Calculations on In2SnN2 (space group P63/mmc) with DFT (r2SCAN) yield an atomic volume of 17 A^3/atom.
With DFT (r2SCAN), we obtain for Ag₂CdSiS₄ (space group P2₁, No. 4) an atomic volume of 22 A^3/atom.
Calculations on VW (space group Fd-3m, No. 227) with DFT (r2SCAN) yield an atomic volume of 15 A^3/atom.
Calculations on In₁₅Sn₁₆SbO₅₆ (space group R-3m, No. 166) with DFT (r2SCAN) yield an atomic volume of 12 A^3/atom.
With DFT (r2SCAN), we obtain for Sr₂NiRuO₆ (space group I4/m, No. 87) an atomic volume of 12 A^3/atom.
With DFT (r2SCAN), we obtain for RaMgGe (space group P4/nmm) an atomic volume of 30 A^3/atom.
Calculations on TaIrB3 (space group Cmcm) with DFT (r2SCAN) yield an atomic volume of 10 A^3/atom.
With DFT (r2SCAN), we obtain for NaCdAlP2 (space group P2/m) an atomic volume of 21 A^3/atom.
Calculations on CsK₂Pd₄Sn₂ (space group Fmm2, No. 42) with DFT (PBEsol) yield an atomic volume of 35 A^3/atom.
With r2SCAN+U, we obtain for CsFeTi₂O₆ (space group Immm, No. 71) an atomic volume of 15 A^3/atom.
With r2SCAN+rVV10, we obtain for Tm₄Y₃P₃S₆ (space group P31m, No. 157) an atomic volume of 24 A^3/atom.
With revTPSS, we obtain for Hf₃Ga₂B₄ (space group P-3m1, No. 164) an atomic volume of 13 A^3/atom.
With DFT (PBEsol), we obtain for ZrTiGeO₆ (space group P321, No. 150) an atomic volume of 11 A^3/atom.
Calculations on CsCuMo3O10 (space group Pna21) with r2SCAN+U yield an atomic volume of 19 A^3/atom.
With r2SCAN+rVV10, we obtain for Ga₂AsTe (space group P-3m1, No. 164) an atomic volume of 27 A^3/atom.
Calculations on PdCu₅Sb₃ (space group Pmmn, No. 59) with DFT (LDA) yield an atomic volume of 16 A^3/atom.
Calculations on Mn₅Si (space group C2/m, No. 12) with DFT (r2SCAN) yield an atomic volume of 14 A^3/atom.
When Al (Fm-3m) is measured, the volume is 16.60 Å³/atom (diffraction). With DFT (r2SCAN), we obtain for aluminium (space group Cm, No. 8) an atomic volume of 18 A^3/atom.
With r2SCAN+U+rVV10, we obtain for HfTaMoO₆ (space group P4₂nm, No. 102) an atomic volume of 12 A^3/atom.
Calculations on ZrMnSi (space group P-62m, No. 189) with DFT (r2SCAN) yield an atomic volume of 16 A^3/atom.
With DFT (r2SCAN), we obtain for Ti₂BN (space group P2₁/m, No. 11) an atomic volume of 10 A^3/atom.
Calculations on LuPuO₄ (space group I4₁/amd, No. 141) with DFT (r2SCAN) yield an atomic volume of 12 A^3/atom.
With DFT (r2SCAN), we obtain for Ta₂ReN (space group R-3m, No. 166) an atomic volume of 14 A^3/atom.
Calculations on Ac₉Sb₄As₂N₃ (space group Pnma, No. 62) with r2SCAN+rVV10 yield an atomic volume of 32 A^3/atom.
Measurements on HfGe2 (Cmcm) find a volume of 18.03 Å³/atom (diffraction). With r2SCAN+rVV10, we obtain for hafnium digermanide (space group P6₂22, No. 180) an atomic volume of 17 A^3/atom.
With DFT (r2SCAN), we obtain for Ta2N (space group P-3m1) an atomic volume of 13 A^3/atom.
Experimentally, Sc6WO12 (R-3) has a volume of 11.64 Å³/atom (diffraction). With DFT (r2SCAN), we obtain for Sc₆WO₁₂ (space group R-3, No. 148) an atomic volume of 11 A^3/atom.
Calculations on olivine-type Ca₂SiSe₄ with HSEsol yield an atomic volume of 28 A^3/atom.
With r2SCAN+rVV10, we obtain for SrLa₂O₄ (space group R-3m, No. 166) an atomic volume of 17 A^3/atom.
Calculations on TiWPd₆ (space group P6₃/mmc, No. 194) with DFT (r2SCAN) yield an atomic volume of 15 A^3/atom.
With rev-vdW-DF2, we obtain for Co₂ZnGa₄Ge (space group P4₂/m, No. 84) an atomic volume of 17 A^3/atom.
Calculations on PdCu₈Sn₃ (space group Cmcm, No. 63) with DFT (r2SCAN) yield an atomic volume of 14 A^3/atom.